Crystal & Space group & Functional & Result & observed \\
\hline
hexagonal CsRbY2O4 & #187 & DFT-PBEsol & calculated energy gap 3.1 eV & - \\
rhombohedral BaTiF6 & #166 & DFT-r2SCAN & ρ_calc 4.342 g cm⁻³; average nearest-neighbor distance ⟨dNN⟩ 1.985 angstrom; lattice parameter a 7.407 angstrom; c lattice constant 7.223 angstrom; average of the 6 shortest interatomic distances from the Ti site 1.871 angstrom & a = 7.368, c = 7.252 Å (single crystal, single-crystal X-ray diffraction) \\